Calculated properties

| crystal | symmetry | functional | atomic volume [Å³/atom] | experimental value |
|---|---|---|---|---|
| B2 Lu1 Ru1 | No. 62 | PBE | 12.0 | volume 11.93 Å³/atom (diffraction) |